Simulation summary

Formula  Space group  Case  experimental value  Theory  Remark  Volume [Å³ per atom]
C48H20Cl4  P-1  at 4 GPa  C48H20Cl4 (P-1) at ambient pressure: volume 10.75 Å³/atom (200 K, diffraction)  rVV10  doubtful: the cell isn't fully relaxed  9
NbP2  P6/mmm  -  -  LDA  -  14
monoclinic benzene (C6H6)  P21/c  at 2 GPa  C6H6 (P21/c) at ambient pressure: volume 8.37 Å³/atom (120 K, diffraction)  r²SCAN+D3(BJ)  -  8
ZrTiPd2Si2  P-4m2  P-4m2 order with 100% unlike pairs  -  r2SCAN  -  18